Simulation summary

PET-OMat-S (machine-learned potential) gives MnFeCoGa (I-4m2, #119) (3/3 superlattice) a formation energy of -0.1 eV per atom. vdW-DF-cx predicts that SrIrO3 (Cmcm, #63) (remark: doubtful: it includes the strain energy of another functional's geometry) has a formation energy of -1.9 eV per atom. DFT-r2SCAN gives BaMgPH (P3m1, #156) a formation energy of -1.0 eV per atom. DFT-r2SCAN predicts that La2Au2AlInGa4 (Pmm2, #25) (1/1 superlattice) has a formation energy of -0.7 eV per atom. SCAN gives LaAg2Al2 (I4/mmm, #139) (remark: doubtful: it includes the strain energy of another functional's geometry) a formation energy of -0.5 eV per atom. DFT-r2SCAN predicts that Pd4NiCu3 (P4/mmm, #123) has a formation energy of -0.1 eV per atom. DFT-HSE06 predicts that Cs2BaSrSb2 (Pmma, #51) (2/2 superlattice) has a formation energy of -0.9 eV per atom. DFT-r2SCAN gives WB2 (R-3m, #166) a formation energy of -0.3 eV per atom. revTPSS predicts that Ta3Zn (Pm-3n, #223) (remark: doubtful: it includes the strain energy of another functional's geometry) has a formation energy of 0.1 eV per atom. DFT-r2SCAN gives Nb2Ti2MoWCo2 (Pma2) (2 + 2 superlattice) a formation energy of -0.1 eV per atom. rev-vdW-DF2 predicts that SiGeS2Se2 (C2/m, #12) (2/2 superlattice) has a formation energy of -0.4 eV per atom. DFT-HSE06 predicts that VWB4 (Pmmm, #47) (1/1 superlattice) has a formation energy of -0.4 eV per atom. optPBE-vdW predicts that AgGaS2 (P-4m2, #115) has a formation energy of -0.6 eV per atom. When AgGaS2 (I-42d) is measured, the formation enthalpy is -302.8 kJ/mol, or -0.7846 eV/atom (298 K, EMF). r2SCAN+D3(BJ) predicts that TaSe2 (R-3m) has a formation energy of -0.9 eV per atom. PET-MAD-S 1.6+D3(BJ) (machine-learned potential) gives Ac2H2ClFI2 (R3m, #160) (2/2 superlattice) a formation energy of -2.1 eV per atom. SevenNet-l3i5 (machine-learned potential) predicts that La2SeSF2 (P4mm, #99) (1/1 superlattice) has a formation energy of -3.1 eV per atom. SevenNet-l3i5 (machine-learned potential) gives V2RuPt (Pmmm, #47) (4/4 superlattice) a formation energy of -0.3 eV per atom. r2SCAN-L predicts that WRh2Ni (Amm2) (remark: doubtful: it includes the strain energy of another functional's geometry) has a formation energy of -0.2 eV per atom. DFT-PBEsol predicts that Co2CuSn (Amm2) has a formation energy of 0.1 eV per atom. DFT-PBEsol predicts that MgPb2SnSe2S2 (P21/m, #11) (2/2 superlattice) has a formation energy of -0.7 eV per atom. DFT-PBEsol gives KAuCl4 (C2/c) a formation energy of -1.0 eV per atom. Measurements on KAuCl4 (P21/c) find a formation enthalpy of -609 kJ/mol (isoperibol solution calorimetry). DFT-PBEsol predicts that LaNbVSi2C (P4/mmm, #123) (2/2 superlattice) has a formation energy of -0.6 eV per atom. DFT (LDA) predicts that NiPtSi (P4/nmm, #129) has a formation energy of -0.7 eV per atom. LAK predicts that TaVSi4 (P4/mmm, #123) (1/1 superlattice) (remark: doubtful: it includes the strain energy of another functional's geometry) has a formation energy of -0.3 eV per atom. rMS-RPBEl predicts that TaNbSe2S2 (Pm, #6) (2/2 superlattice) (remark: doubtful: it includes the strain energy of another functional's geometry) has a formation energy of -0.8 eV per atom. vdW-DF predicts that Ba4Cu3Ag3 (P21/m, #11) (2/2 superlattice) (remark: doubtful: it includes the strain energy of another functional's geometry) has a formation energy of -0.2 eV per atom. DFT-PBEsol gives VSnO4 (Cmmm, #65) (1/1 superlattice) a formation energy of -2.0 eV per atom. PBEsol+D3(BJ) predicts that InBAl4P2Sb4 (Pmm2, #25) (1/1 superlattice) (remark: doubtful: it includes the strain energy of another functional's geometry) has a formation energy of 0.1 eV per atom. SevenNet-0+D3(BJ) (machine-learned potential) gives La2AgAuO4 (P2) (2 + 2 superlattice) a formation energy of -2.2 eV per atom. DFT-PBEsol predicts that Hf2Ru2SiGe (P-6m2, #187) (1/1 superlattice) has a formation energy of -0.6 eV per atom. DFT-PBEsol predicts that MnAsTe2 (R-3m, #166) (1/1 superlattice) has a formation energy of 0.2 eV per atom. r2SCAN+D3(BJ) gives NbS2 (R-3m, #166) a formation energy of -1.2 eV per atom. In experiments on NbS2 (phase not stated), the formation enthalpy is -356 kJ/mol (298.15 K).